Simulation summary

Task: estimate the rev-vdW-DF2 result for LaAu2InO4 (P-3m1) (remark: doubtful: the gap is so narrow that the bands may be inverted).
Answer: average electron effective mass 0.38 m0

Q: What does LDA give for Rb2SiCl6 (Fm-3m)?
A: The enthalpy of formation is -1.79 eV atom⁻¹.

Task: estimate the BEEF-vdW result for Tl2Ga2SSe3 (R3m).
Answer: computed minimum vertical band gap 0.222 eV

Q: What does GGA-PBEsol give for RbLi2As (R3m)?
A: The theoretical density is 2.719 g/cm³, the avg. NN distance rNN is 2.727 angstrom, the a is 4.474 angstrom, the cell length c is 18.42 angstrom and the avg. NN distance at the As site (6 neighbors) is 2.604 angstrom.

Task: estimate the GGA-PBEsol result for TiTa2Mo (P4/mmm).
Answer: DOS within ~0.2 eV of EF 1.360 states/eV per atom, average vF 3.932 10⁵ m/s, G_Hill 36.58 GPa, Hill Young's modulus EH 103.0 GPa, single-crystal elastic constant C11 294.0 GPa and single-crystal elastic constant C12 147.2 GPa

When CdSe0.6Te0.4 (hexagonal, P63mc) is measured, the band gap is 1.55 eV (film, optical absorption).
Task: estimate the DD-r2SCANH+SOC result for ordered CdSe0.6Te0.4 (Imm2) (-1.6% (010) biaxial strain).
Answer: computed minimum vertical band gap 1.436 eV

Q: What does HSE give for YPdSi2 (R-3m)?
A: The DOS within ~0.2 eV of EF is 0.277 states/eV per atom and the average vF is 7.342 10⁵ m/s.

Q: What does PET-MAD-S 1.6+D3(BJ) (machine-learned potential) give for LiMgH3 (R3c) (shear strain of +1.5% between the [11-20] and [1-100] directions)?
A: The strain energy is 0.233 meV/atom and the shear stress τ is 0.536 GPa.